Computed values

Calculations on orthorhombic calcium zirconium oxide (Pnma) with optB88-vdW yield an a-axis lattice constant of 5.786 Å, a b lattice parameter of 8.030 Å and a cell length c of 5.586 Å. When CaZrO3 (Pnma) is measured, a = 4.02 Å (perovskite, on the paper's own axes). With vdW-DF3-opt2, we obtain for IrSn2 (Fm-3m) a formation energy from the elements of -0.25 eV/atom. Calculations on barium gadolinium niobate (I4/m) with B3LYP yield a static relative permittivity of 53.6. When it is measured, the static permittivity is 40 (Hakki-Coleman resonator). Calculations on cubic Laves phase ZrFe$_{2}$ with revPBE yield an a-axis lattice constant of 7.081 Å. In the lab, it shows a = 7.074 Å (C15 Laves, polycrystal, X-ray diffraction). With r²SCANh, we obtain for BaLa$_{2}$In$_{2}$Se$_{7}$ (Pbam) a V/N of 28.0 A^3/atom. Calculations on RbAg$_{2}$SbS$_{4}$ (P3$_{2}$21) (on the r2SCAN+rVV10 structure) with DD-r²SCANH with spin-orbit coupling yield a calculated E$_{g}$ of 2.11 eV. Calculations on La$_{3}$LuSe$_{6}$ (Pnnm) with vdW-DF3-opt2 yield a V/N of 26.8 A^3/atom. Experiment gives La3LuSe6 (Pnnm) a volume of 26.68 Å³/atom (193 K, diffraction). With PET-OMat (a learned potential that was trained on PBE), at its own relaxed structure and not DFT's, we obtain for B1 chromium mononitride a V/N of 8.8 A^3/atom. Experiment gives it a volume of 8.92 Å³/atom (diffraction). Calculations on monoclinic WO2 (P21/c) with LAK yield a V/N of 11.4 A^3/atom. When it is measured, the volume is 11.09 Å³/atom (diffraction). Calculations on hexagonal yttrium orthoaluminate (on the r2SCAN structure) with HISS yield a calculated E$_{g}$^dir of 6.73 eV. Calculations on tetragonal terbium orthophosphate with r²SCAN0 yield a static relative permittivity of 7.9. Measurements on it find a static permittivity of 8.5 (ceramic, microwave frequency). With r²SCAN+D3, we obtain for AlB2-type zirconium diboride (P6/mmm) an elastic stiffness coefficient c$_{33}$ of 452 GPa, an elastic stiffness coefficient c$_{44}$ of 265 GPa and an elastic stiffness coefficient c$_{66}$ of 269 GPa. In the lab, it shows a C33 of 436.1 GPa (single crystal, 300 K), a C44 of 248 GPa (hexagonal) and a C66 of 255.4 GPa (single crystal, 300 K, rectangular parallelepiped resonance). Calculations on rhombohedral titanium(III) fluoride with r²SCAN+D4 yield a total magnetic moment per atom of 0.25 μB/atom. Calculations on Ta$_{4}$AlC$_{3}$ (P6$_{3}$/mmc) with r²SCAN+D4 yield a formation energy from the elements of -0.59 eV/atom. With r²SCANh, we obtain for tetragonal potassium azide a calculated E$_{g}$^dir of 5.45 eV. Calculations on chromium gallium carbide (P6$_{3}$/mmc) with LAK yield an orientation-averaged shear modulus G of 91.4 GPa, an isotropic Young's modulus of 224 GPa, a ν (polycrystalline) of 0.225, an elastic stiffness coefficient c$_{11}$ of 265 GPa, an elastic stiffness coefficient c$_{12}$ of 89.7 GPa and an elastic stiffness coefficient c$_{13}$ of 64.1 GPa. Calculations on AgAuTe$_{4}$ (P2/c) with rVV10 (remark: the same as without the splitting, since it is a metal in rVV10) yield a highest zone-centre mode frequency (LO/TO splitting included) of 155 cm⁻¹. With r²SCAN+rVV10, we obtain for monoclinic sodium nickelate an orientation-averaged shear modulus G of 83.4 GPa, an isotropic Young's modulus of 208 GPa, a ν (polycrystalline) of 0.247, an elastic stiffness coefficient c$_{11}$ of 230 GPa, an elastic stiffness coefficient c$_{12}$ of 87.8 GPa and an elastic stiffness coefficient c$_{13}$ of 68.2 GPa. Calculations on BaTm2CuO5 (Pnma) with HSEsol (remark: of the electrons alone, at long wavelengths) yield a RI of 2.06 and a birefringence Δn of 0.0565. Calculations on orthorhombic lanthanum gallate with r²SCAN yield an a-axis lattice constant of 5.507 Å, a b lattice parameter of 7.794 Å and a cell length c of 5.532 Å. Experiment gives LaGaO3 (Pnma) a = 5.486, b = 7.764, c = 5.514 Å (diffraction, on the paper's own axes). Calculations on tungsten with PBE+D3 yield an a-axis lattice constant of 3.159 Å. In experiments on it, a = 3.16 Å (bcc, pyrolytic deposit). Calculations on B20 iron germanide with rVV10 yield a v$_{L}$ of 5.53 km/s, a transverse sound velocity v$_{t}$ of 3.04 km/s and a Debye temp. of 428 K. Experiment gives it a Debye temperature of 390 K (cubic B20, single crystal, calorimetric, low-temperature specific heat). Calculations on Ti$_{2}$Ga (P6$_{3}$/mmc) with revPBE+D3 yield an a-axis lattice constant of 4.434 Å and a cell length c of 5.332 Å. In experiments on it, a = 4.51 Å (NiAs type). Calculations on barium magnesium fluoride (Cmc2$_{1}$) with r²SCAN yield an a-axis lattice constant of 4.119 Å, a b lattice parameter of 14.456 Å and a cell length c of 5.811 Å. Measurements on it find a = 4.127, b = 14.514, c = 5.82 Å (250 K, diffraction, on the paper's own axes). Calculations on forsterite (magnesium orthosilicate) (Pnma) with HSEsol yield a formation energy from the elements of -3.02 eV/atom. In the lab, it shows a formation enthalpy of -2175.7 kJ/mol (forsterite, 298 K). Calculations on FeB-type YPt with revPBE+D3 yield a V/N of 21.2 A^3/atom. With GGA-PBEsol, we obtain for BaEu2ZnO5 (Pnma) a V/N of 14.1 A^3/atom. Experiment gives BaEu2ZnO5 (Pnma) a volume of 14.48 Å³/atom (diffraction). Calculations on ureyite (NaCrSi$_{2}$O$_{6}$) with LAK yield an elastic stiffness coefficient c$_{33}$ of 315 GPa, an elastic stiffness coefficient c$_{44}$ of 77.2 GPa and an elastic stiffness coefficient c$_{66}$ of 105 GPa. With LAK, we obtain for Gd$_{4}$GaSbS$_{9}$ (Aea2) (remark: in its own antiferromagnetic order) a total magnetic moment per atom of 0.00 μB/atom. With r²SCAN+U, with HSE06's ε∞, we obtain for RbCoF3 (Pm-3m) a highest zone-centre mode frequency (LO/TO splitting included) of 476 cm⁻¹. Calculations on bismuth telluride iodide (P3m1) with vdW-DF-cx yield a formation energy from the elements of -0.34 eV/atom. As measured, it has a formation enthalpy of -82.58 kJ/mol (298 K, EMF data of Aliev and Babanly 2008). Calculations on perovskite sodium manganese trifluoride with HSE yield a bulk modulus K of 64 GPa.